Calculated properties

[RPBE] Pb2BiNbO6 [Amm2, no. 38], -1% biaxial strain parallel to (010) (remark: doubtful: it relaxed to a cell whose proportions differ from the given one's by over 8%): computed band gap = 2.08 eV
[r²SCAN] TiSn2S3Se3, sheet, +0.5% uniaxial strain along a shortest lattice vector: computed band gap = 0.36 eV
[SCAN] LiAg [P3m1, no. 156]: computed band gap = 0.00 eV
[PBE0@PBE] zincblende lithium bromide: computed band gap = 6.91 eV [measured: LiBr (NaCl structure, Fm-3m): band gap 7.6 eV]
[DFT-LDA] Bi2Te2S [R3m, no. 160]: computed band gap = 0.52 eV [measured: Bi2Te2S (R-3m): band gap 0.22 eV (polycrystal, from the Seebeck coefficient against temperature)]
[r2SCAN+rVV10] Sc4InAl2GaN8 [P2/m, no. 10], uniaxially strained by +2% along [010]: computed band gap = 1.25 eV
[r²SCAN] berthierite (FeSb2S4) [Pnma] (remark: doubtful): computed band gap = 0.53 eV
[DFT-LDA] W2MoS6, freestanding sheet: computed band gap = 1.85 eV
[GGA-PBE] TiVO3 [R-3], -1% biaxial strain in the (0001) plane (remark: not the ground state): computed band gap = 0.00 eV
[GW (G0W0 from PBE)] MgCdZnO3 [P3m1]: computed band gap = 2.37 eV
[GW (G0W0 from PBEsol)] tetragonal lead titanate [P4mm, no. 99]: computed band gap = 3.85 eV
[GGA-PBEsol] L10 iron palladium, at 5 GPa: computed band gap = 0.00 eV
[GLLB-SC] hafnium germanate (HfGeO4) [I4_1/a, no. 88]: computed band gap = 6.67 eV
[GGA-PBEsol] ZrWN2 [P-6]: computed band gap = 0.00 eV
[HSE06@PBE] BiSb3Te6, freestanding sheet, ε_biax = +2% in plane (remark: doubtful: the k-points may have missed a band edge, or a crossing of bands): computed band gap = 0.96 eV
[HSEsol] Sb2O3 [Pccn]: computed band gap = 2.86 eV [measured: band gap 3.32 eV (powder, UV-Vis diffuse reflectance)]
[GGA-PBEsol] InAl2N3 [P3m1, no. 156], uniaxially strained by -3% along [1-100]: computed band gap = 0.39 eV
[optB88-vdW] cesium platinide (Cs2Pt) [P6_3/mmc, no. 194]: computed band gap = 1.67 eV
[optB88-vdW] HfSiC2 [P6_3mc, no. 186], (0001)-plane biaxial strain: +1.6%, cell clamped out of plane: computed band gap = 1.26 eV
[r²SCAN] ScAuGe [P6_3mc, no. 186], +3% biaxial strain parallel to (11-20): computed band gap = 0.00 eV
[HSE06@PBE] Cd2InAl3O8 [Cm]: computed band gap = 2.72 eV
[GGA-PBE] V8CO [P4/mmm, no. 123], at 6 GPa: computed band gap = 0.00 eV
[DFT-LDA] NiSi3P4 [I-42m], +1.5% biaxial strain in the (110) plane: computed band gap = 0.21 eV
[GGA-PBE] Pd2NiAg [F-43m, no. 216], at 10 GPa: computed band gap = 0.00 eV
[optB86b-vdW] Ti4W2AlSn [R-3m, no. 166]: computed band gap = 0.00 eV
[HSE06@PBE] rhombohedral aluminum carbide, (0001)-plane biaxial strain: +1.6%, cell clamped out of plane: computed band gap = 2.28 eV [measured: unstrained Al4C3 (R-3m): band gap 3.0 eV (approximate value)]
[DFT-LDA] MgLa4P4O [P-43m, no. 215] (remark: doubtful: the gap is so narrow that the bands may be crossed or inverted): computed band gap = 0.09 eV
[GGA-PBEsol] InGaSe2, freestanding sheet, in the unit cell of InGaS2: computed band gap = 1.70 eV
[GGA-PBEsol] Ga4Al2N3As3 [P3m1, no. 156], -3% biaxial strain parallel to (0001): computed band gap = 0.00 eV
[HSE06@PBE] Mo4SeTe7 [P3m1, no. 156], uniaxially strained by +0.5% along [1-100]: computed band gap = 0.88 eV
[HSE] SnSi5C6 [Cm, no. 8], -2.4% biaxial strain parallel to (001): computed band gap = 2.75 eV
[mBJ] trirutile lithium hexafluorotitanate, (001)-plane biaxial strain: -4.5%, cell clamped out of plane: computed band gap = 5.98 eV